Task: estimate the WC result for W3MoGe3Si5 (space group P4mm) (+2.4% biaxial strain in the (001) plane).
Answer: average DOS within approximately ±0.4 eV of the Fermi level 0.158 states/eV per atom

Task: estimate the LDA (VWN) result for TiPdGe (space group P$\bar{6}$2m).
Answer: calculated energy gap 0.00 eV

Q: What does GGA-PBEsol give for Pb$_6$SSe$_3$Te$_2$ (space group Pm) (-1.5% [001] uniaxial strain) (remark: doubtful: the gap is so narrow that the bands may be inverted)?
A: The direction-averaged hole mass m$_h$ (harmonic mean) is 0.096 m_e.

Q: What does GGA-PBE give for BaMnSb$_2$ (space group I4/mmm) (+0.75% [110] uniaxial strain)?
A: The cell volume per atom is 30.8 Å3/atom.
As measured, unstrained BaMnSb2 (I4/mmm) has a volume of 31.22 Å³/atom (diffraction).

Task: estimate the GGA-PBEsol result for ordered Mg$_{0.25}$Zn$_{0.75}$O (space group Amm2) (-1.2% [010] uniaxial strain).
Answer: first-shell O bond distance (max.) 1.983 Å and mean strain normal to the load axis 0.433 %

Q: What does SevenNet-l3i5 (machine-learned potential) give for PtMn$_3$ (space group Pm$\bar{3}$m)?
A: The cell volume per atom is 12.4 Å3/atom.
Measurements on PtMn3 (Pm-3m) find a volume of 14.08 Å³/atom (diffraction).

Q: What does PBE0 give for Sc$_2$YN$_3$ (space group Immm)?
A: The calculated energy gap is 1.65 eV.

Q: What does r2SCAN meta-GGA give for Ba (space group Im-3m)?
A: The average DOS within approximately ±0.2 eV of the Fermi level is 1.237 states/eV per atom, the Fermi velocity averaged over the Fermi surface is 3.954 10⁵ m/s, the Voigt–Reuss–Hill shear modulus is 6.15 GPa, the E$_{VRH}$ is 14.91 GPa, the second-order elastic constant C$_{11}$ is 13.02 GPa and the second-order elastic constant C$_{12}$ is 6.47 GPa.
When it is measured, the shear modulus is 5 GPa, the Young's modulus is 12.4 GPa (bcc), the C11 is 12.6 GPa (single crystal) and the C12 is 8 GPa (single crystal).

Q: What does r2SCAN+D3(BJ)-ATM give for Mg$_5$SnO$_6$ (space group Cm) (remark: doubtful: it includes the strain energy of another functional's geometry)?
A: The formation energy from the elements is -2.52 eV/atom.

Q: What does GGA-PBE give for Mg2SnSiO6 (space group R3) (remark: doubtful)?
A: The direction-averaged hole mass m$_h$ (harmonic mean) is 2.115 m_e.

Task: estimate the PET-OMat-S (machine-learned potential) result for NbHf$_3$O$_8$ (space group P2/m).
Answer: minimum optical phonon frequency ω$_{min}$ at the Γ point (imaginary modes negative) 71.22 cm-1

Q: What does PBEsol0 give for HfPtSi (space group F$\bar{4}$3m)?
A: The calculated E$_g$^dir is 3.677 eV.

Q: What does SevenNet-l3i5 (machine-learned potential) give for Bi$_2$ScAlO$_6$ (space group R3)?
A: The cell volume per atom is 12.7 Å3/atom.

Q: What does PET-OMAD-S (machine-learned potential) give for Nb$_4$C$_3$Hf (space group P6$_3$/mmc) (biaxial ε$_∥$ = +3%, (0001) plane)?
A: The E(ε) − E(0) is 25.33 meV per atom and the mean in-plane stress σ$_∥$ (positive = tensile) is 9.823 GPa.

Task: estimate the DFT-LDA result for NaZnCO$_3$F (space group P$\bar{6}$m2).
Answer: cell volume per atom 10.7 Å3/atom

Q: What does GGA-PBEsol give for Co$_3$Ta$_2$Si$_4$ (space group P$\bar{3}$m1)?
A: The density ρ is 8.559 g/cm^3, the average distance from each atom to its closest neighbor is 2.325 Å, the length of lattice vector a is 3.841 Å, the lattice constant c is 9.886 Å and the ⟨d⟩ from the Ta site to its 10 NNs is 2.725 Å.